DFT results

* rhombohedral NbBSi<sub>2</sub> (space group R3m), under biaxial strain of +3% in the (0001) plane, other dimensions fixed: PBEsol theoretical E<sub>g</sub> 0.00 eV
* orthorhombic Pb<sub>3</sub>CdTe<sub>4</sub> (space group Imma), (100) in-plane biaxial strain of -0.8%: B3LYP theoretical E<sub>g</sub> 0.87 eV
* orthorhombic ordered W<sub>0.25</sub>Mo<sub>0.75</sub>Te<sub>2</sub> (space group Pmm2), (010) in-plane biaxial strain of +2%: rVV10 theoretical E<sub>g</sub> 0.53 eV
* trigonal GaAl<sub>2</sub>Sb<sub>3</sub> (space group P3m1), +1.2% [0001] uniaxial strain: GW (G0W0@PBE) theoretical E<sub>g</sub> 0.84 eV
* CsCu2Br3 (space group Cmcm), on the lattice of CsCu2I3: PBEsol0 theoretical E<sub>g</sub> 3.55 eV
* trigonal VZrCN (space group P3m1), lattice fixed to that of VNbCN: PBE theoretical E<sub>g</sub> 0.00 eV
* PbSnO3 (space group P4mm), on the lattice of PbTiO3: PBEsol theoretical E<sub>g</sub> 1.75 eV [lab value: unstrained PbSnO3 (Fd-3m): band gap = 2.8 eV (powder, UV-vis diffuse reflectance)]
* Li2TaNbO6 (space group P4/m), at 20 GPa: PBE theoretical E<sub>g</sub> 2.19 eV
* orthorhombic ordered Ge<sub>0.5</sub>Si<sub>0.5</sub>O<sub>2</sub> (space group Cmmm): PBE theoretical E<sub>g</sub> 3.10 eV
* trigonal HfZrS<sub>2</sub>Se<sub>2</sub> (space group P-3m1): HSEsol theoretical E<sub>g</sub> 0.64 eV
* tetragonal MgLa<sub>4</sub>HgSe<sub>8</sub> (space group I-4): PBE theoretical E<sub>g</sub> 0.51 eV
* orthorhombic iron(III) niobate (space group Cmmm), magnetic ordering: ferromagnetic: PBEsol theoretical E<sub>g</sub> 0.00 eV [lab value: FeNbO4 (alloy, Pbcn): band gap = 2.08 eV (photoelectrochemical spectral response)]
* BaSb2 (space group P6/mmm): LAK theoretical E<sub>g</sub> 0.00 eV
* trigonal SnW<sub>2</sub>MoS<sub>8</sub> (space group P3m1), -3% [11-20] uniaxial strain: r2SCAN+D3(BJ) (remark: doubtful: the gap is so narrow that the bands may be crossed or inverted) theoretical E<sub>g</sub> 0.02 eV
* AlBN2 (space group Cm), +1.6% biaxial strain in the (100) plane, other dimensions held: HSE06@PBE theoretical E<sub>g</sub> 4.12 eV
* zinc blende cadmium telluride: GW (G0W0@PBE) theoretical E<sub>g</sub> 1.52 eV [lab value: band gap = 1.44 eV (β, 300 K)]